r2SCAN predicts that Y4Au3Zn (P4/mmm) has a cell volume per atom of 22.9 Å³ per atom.
rigid-ion Morse (force field) gives the (100) facet of orthorhombic Ca2ZrO4 (calcium zirconium oxide) (Pbam, no. 55) (8.5 Å slab) a surface energy σ of 1.63 J m⁻².
LDA gives the (100) facet of tetragonal CdCl2F2Rb2 (I4/mmm, no. 139) (11.4 Å slab) a conduction band minimum below the vacuum level of 2.79 eV.
HSE06 gives the (100) facet of monoclinic Sc-Fe compound Sc5Fe (C2/m, no. 12) (5.1 Å slab) a DOS within ~0.2 eV of EF of 0.970 states/eV per atom.
r2SCAN gives the (111) surface of Ti2Co6B (Fm-3m) (4.2 Å film) (remark: doubtful) a work function Φ of 4.77 eV.
PBEsol gives ScNiSn (Pnma) an E_f of -0.69 eV atom⁻¹.
optB88-vdW gives rhombohedral LuPo2Tl (R-3m, no. 166) a bulk modulus B0 of 33 GPa.
HSE06 predicts that the (10-10) facet of trigonal MgCd2Zn3S6 (magnesium cadmium zinc sulfide) (P31m, no. 157) (11.7 Å slab) has a computed E_gap of 3.36 eV.
r2SCAN+rVV10 predicts that TlCdF2Br (P4mm) has an E_f of -1.88 eV atom⁻¹.
r2SCAN+rVV10 gives the (110) facet of orthorhombic ScNbCo2Sb2 (scandium niobium cobalt antimonide) (Pmn21, no. 31) (11.3 Å slab) a conduction band minimum below the vacuum level of 3.80 eV.
HSE06 predicts that the (010) facet of monoclinic NaO8S2Tm (P21/m, no. 11) (6.9 Å slab) has a conduction band minimum below the vacuum level of 4.05 eV.
HISS predicts that phosphorus replacing carbon (PC) in B1 thorium monocarbide (1 out of 16) has a DOS within ~0.4 eV of EF of 0.161 states/eV per atom.
HSE06 predicts that TlGeSbBr6 (P312) has a computed lowest direct band-gap energy E_dir of 2.782 eV.
r2SCAN gives the (11-20) surface of ZrPdAg (P63/mmc) (4.7 Å film) a DOS within ~0.2 eV of EF of 0.796 states/eV per atom.
r2SCAN+D3(BJ) predicts that a 2D sheet of monoclinic Hf2SSe5Sn (Cm, no. 8) (1L) has an E_f of -1.10 eV atom⁻¹.
r2SCAN gives orthorhombic Mg-Ag compound MgAg5 (Amm2, no. 38) an a of 4.755 Å, a unit cell dimension b of 8.721 Å, a cell parameter along the c axis of 5.039 Å, a calculated density of 8.959 g/cm^3, an average distance from each atom to its closest neighbor of 2.907 Å and a mean Mg–neighbor distance (12 nearest neighbors) of 2.909 Å.
HSE06 predicts that a neutral sulfur vacancy (VS) (site 3 of 6) in triclinic Sn2WMo2S10 (tin tungsten molybdenum sulfide) (P1, no. 1) (30-atom supercell) has a computed largest Eg near the Fermi energy of 0.370 eV and a computed energy gap between occupied and unoccupied states of 0.370 eV.
MS1 gives the (010) facet of monoclinic Ca2ScBiO6 (calcium scandium bismuth oxide) (P21/c, no. 14) (11.5 Å slab) a conduction band minimum below the vacuum level of 4.30 eV.
r2SCAN gives hexagonal TiNb2N3 (titanium niobium nitride) (P-6m2, no. 187) an a of 2.959 Å and a cell parameter along the c axis of 16.29 Å.
r2SCAN+SOC predicts that paramelaconite (Cu4O3) has a DOS within ~0.4 eV of EF of 0.190 states/eV per atom, a maximum local spin moment of 0.585 μB and a largest orbital moment magnitude on any atom of 0.023 μB. As measured, Cu4O3 (I41/amd) has an ordered moment of 0.46 μB (for Cu, on Cu²⁺, the only magnetic site, by neutron diffraction, on a natural single crystal).
PBEsol predicts that the (110) facet of monoclinic potassium pentaselenide (C2/m, no. 12) (12.3 Å slab) has a surface energy σ of 0.16 J m⁻².
PBEsol gives platinum replacing iridium (PtIr) in hexagonal Ba-Ir-Ga compound BaIr2Ga9 (P6/mmm, no. 191) (1 out of 4) a ΔE_sub of 0.19 eV.
r2SCAN+D3(BJ) predicts that a sheet of TiP2O6F2 (P-3m1) (3 layers) has a harmonic mean of the directional hole effective masses of 1.300 m_e.
r2SCAN predicts that Ca10LiIn (P-1) has a cell volume per atom of 38.8 Å³ per atom.
TM predicts that a 2D sheet of monoclinic GeSe2Sn (P21/m, no. 11) (1L) (remark: doubtful: it includes the strain energy of another functional's geometry) has an E_f of -0.23 eV atom⁻¹.
HSEsol predicts that the (110) facet of tetragonal Fe-Pt-Ni compound Fe3PtNi2 (P4/mmm, no. 123) (3.6 Å slab) has a magnetic moment of 2.01 μB per atom.
r2SCAN+rVV10 predicts that the (010) surface of YCuO3 (Pbcm) (12.1 Å film) has a surface energy σ of 1.39 J m⁻².
r2SCAN+rVV10+SOC predicts that orthorhombic Pb5Se3Te2 (Immm, no. 71) (remark: doubtful: it includes the strain energy of another functional's geometry) has an E_f of -0.48 eV atom⁻¹.
PBEsol gives rhombohedral Ru-Co-Ni compound RuCoNi2 (R-3m, no. 166) a bulk modulus B0 of 253 GPa.
HSE06 predicts that niobium replacing magnesium (NbMg) in cubic magnesium germanide (1 out of 32) (remark: doubtful: the moment doesn't fit the electron count, so bands are partly filled on this k-mesh) has a computed largest Eg near the Fermi energy of 0.230 eV, a computed energy gap between occupied and unoccupied states of 0.000 eV, a net spin magnetisation per cell of 2.25 μB and a maximum local spin moment of 1.283 μB. When undoped Mg2Ge (antifluorite, Fm-3m) is measured, the band gap is 0.54 eV (298 K).
HSE06 predicts that arsenic replacing tin (AsSn) (next to 1 Ge and 3 Si) in triclinic Ge3Si8Sn5 (P1, no. 1) (1 out of 10) has a computed largest Eg near the Fermi energy of 0.431 eV and a computed energy gap between occupied and unoccupied states of 0.000 eV.
LDA gives the (010) surface of Mg2Cd2S3Se (Cm) (10.3 Å film) (remark: doubtful: it includes the strain energy of another functional's geometry) a surface energy σ of 0.55 J m⁻².